Calculations on tetragonal ScTaO4 (scandium tantalate) in P-4m2, No. 115 with PBEsol (remark: without LO-TO splitting) yield a highest zone-center phonon frequency of 681 cm⁻¹.
With MACE-MPA-0 (machine-learned potential), we obtain for Sn5Si3 in P-43m a volume of 29 Å³ per atom.
Calculations on tetragonal Ba2NbTiO6 in P4/mmm, No. 123 with PBEsol yield a density of states within about 0.2 eV of the Fermi level of 0.203 states/eV per atom, a shear modulus (Hill average) of 110.2 GPa, a Young's modulus (Hill average) of 274.9 GPa, a Poisson's ratio (Hill average) of 0.248, a longitudinal speed of sound in a polycrystal of 7.104 km/s and a transverse speed of sound in a polycrystal of 4.113 km/s.
With MACE-MPA-0 (machine-learned potential), we obtain for rhombohedral TiCr3O6 in R3, No. 146 (+2% uniaxial strain along [1-100], other dimensions held) an energy relative to the unstrained cell of 3.378 meV/atom and a uniaxial stress, positive in tension of 5.080 GPa.
With HSE06@PBE, we obtain for a sheet of GeSe a theoretical smallest direct gap of 1.250 eV.
With PBEsol, we obtain for trigonal ScAlN2 in P3m1, No. 156 (at 15 GPa) a change in volume of -11.59 %.
Calculations on orthorhombic Cd2ZnF6 in Immm, No. 71 with rev-vdW-DF2 yield a lattice constant a of 3.804 Å, a lattice constant b of 5.328 Å, a lattice constant c of 11.09 Å, a density of 5.974 g/cm³, a mean distance to the nearest neighbour of 2.231 Å and a shortest distance from F to its first shell of neighbours of 2.182 Å.
Calculations on orthorhombic Mn2Fe2N in Pmma, No. 51 with PBEsol (remark: doubtful) yield a lattice constant a of 5.190 Å, a lattice constant b of 3.689 Å, a lattice constant c of 5.208 Å, a density of 7.846 g/cm³, a mean distance to the nearest neighbour of 1.988 Å and a shortest distance from Mn to its first shell of neighbours of 1.841 Å.
With PBEsol, we obtain for monoclinic VTaTe4 in P2/m, No. 10 a density of 8.152 g/cm³, a mean distance to the nearest neighbour of 2.713 Å, a lattice constant a of 6.286 Å, a lattice constant b of 3.619 Å, a lattice constant c of 6.647 Å and a β of the conventional cell of 90.01 °.
With r²SCAN+D3(BJ), we obtain for trigonal W4S3Se4Te in P3m1, No. 156 a theoretical band gap of 0.6 eV.
With PET-OMat-S+D3(BJ) (machine-learned potential), we obtain for triclinic In7As3PSb3 in P1, No. 1 a shear modulus (Hill average) of 22.85 GPa, a Young's modulus (Hill average) of 59.30 GPa, a Poisson's ratio (Hill average) of 0.298, a Vickers hardness (empirical estimate) of 3.450 GPa, a longitudinal speed of sound in a polycrystal of 3.797 km/s and a transverse speed of sound in a polycrystal of 2.038 km/s.
With PET-OMAD-S (machine-learned potential), we obtain for trigonal Sn2ZnS3 in P-3m1, No. 164 a lowest optical phonon at the zone centre (negative if imaginary) of -39.39 cm⁻¹.
With WC, we obtain for trigonal BaCa2S3 in P-3m1, No. 164 a hole mass (harmonic mean over directions) of 0.483 m_e.
With PBEsol+D3(BJ), we obtain for orthorhombic Mg3SeTe2 in Imm2, No. 44 (remark: doubtful: it includes the strain energy of another functional's geometry) a formation energy of -0.9 eV per atom.
Experiment gives unstrained ZnSe (F-43m) a static permittivity of 9.2 (300 K). Calculations on wurtzite zinc(II) selenide in P6_3mc, No. 186 (+1% uniaxial strain along [0001], other dimensions held) with PBEsol (remark: doubtful) yield a static dielectric constant of 10.
Calculations on orthorhombic TaNbP2 in Imm2, No. 44 with PET-MAD-S 1.6+D3(BJ) (machine-learned potential) yield a shear modulus (Hill average) of 101.5 GPa, a Young's modulus (Hill average) of 254.7 GPa, a Poisson's ratio (Hill average) of 0.255, a longitudinal speed of sound in a polycrystal of 5.871 km/s, a transverse speed of sound in a polycrystal of 3.367 km/s and an elastic Debye temperature of 445.9 K.
Calculations on Ti4CN3 in C2/m (+1.6% uniaxial strain along [100], other dimensions held) with optB88-vdW yield a theoretical band gap of 0.0 eV.
With r2SCAN, we obtain for hexagonal Ti6GaSb in P-6m2, No. 187 (at 7.5 GPa) a volume of 16 Å³ per atom.
With PBE, we obtain for Al3PAs2 in I-4m2 a volume of 23 Å³ per atom.
With PBEsol, we obtain for monoclinic Sn3Sb2Te6 in C2/m, No. 12 a shortest distance from Te to its first shell of neighbours of 2.989 Å and a longest distance from Te to its first shell of neighbours of 3.174 Å.
With LDA, we obtain for orthorhombic GaAl2As3 in Imm2, No. 44 (at 1.5 GPa) a theoretical smallest direct gap of 1.563 eV.
Calculations on rutile tungsten dioxide in P4_2/mnm, No. 136 with PET-MAD-S 1.6 (machine-learned potential) yield an elastic constant C44 of 156.6 GPa and a Poisson's ratio (Hill average) of 0.267.
When SrO (Fm-3m) is measured, a = 5.16 Å (powder, X-ray diffraction) and the density is 5.009 g/cm³ (rock salt, polycrystal). With PBEsol, we obtain for rock-salt strontia in Fm-3m, No. 225 a lattice constant a of 5.134 Å, a density of 5.086 g/cm³, a mean distance to the nearest neighbour of 2.567 Å, a shortest distance from O to its first shell of neighbours of 2.567 Å and a longest distance from O to its first shell of neighbours of 2.567 Å.
Calculations on rhombohedral GaAlPSb in R3m, No. 160 with PET-OMAD-S (machine-learned potential) yield a formation energy of -0.2 eV per atom.
Calculations on tetragonal Ta2Se5 in I4/mmm, No. 139 with PET-MAD-S 1.6 (machine-learned potential) yield a volume of 39 Å³ per atom.
With PBEsol, we obtain for tetragonal YInN2 in P4/mmm, No. 123 (-1% biaxial strain in the (001) plane) a volume of 13 Å³ per atom.
With PET-OMAD-S (machine-learned potential), we obtain for In2PAs in Pmn21 a formation energy of -0.2 eV per atom.
With PBE, we obtain for monoclinic Sr2HfRuO6 in C2/m, No. 12 a lattice constant a of 9.868 Å, a lattice constant b of 5.702 Å, a lattice constant c of 5.742 Å, a density of 6.946 g/cm³, a mean distance to the nearest neighbour of 2.122 Å and a β of the conventional cell of 125.4 °.
With PBEsol, we obtain for trigonal InAl2P2N in P3m1, No. 156 a lowest optical phonon at the zone centre (negative if imaginary) of 55.84 cm⁻¹.
Calculations on trigonal In2GaP3 in P3m1, No. 156 with r2SCAN yield an elastic constant C33 of 148.4 GPa, an elastic constant C44 of 34.81 GPa, a Poisson's ratio (Hill average) of 0.271, a Vickers hardness (empirical estimate) of 5.953 GPa, a longitudinal speed of sound in a polycrystal of 5.255 km/s and a transverse speed of sound in a polycrystal of 2.945 km/s.
Calculations on SnGeO2 in P4/nmm with PBE0@PBE yield a theoretical band gap of 1.6 eV.
With PBEsol, we obtain for cubic ZrAg in Pm-3m, No. 221 a density of 8.470 g/cm³, a mean distance to the nearest neighbour of 2.938 Å, a lattice constant a of 3.392 Å and a shortest distance from Ag to another atom of 2.938 Å.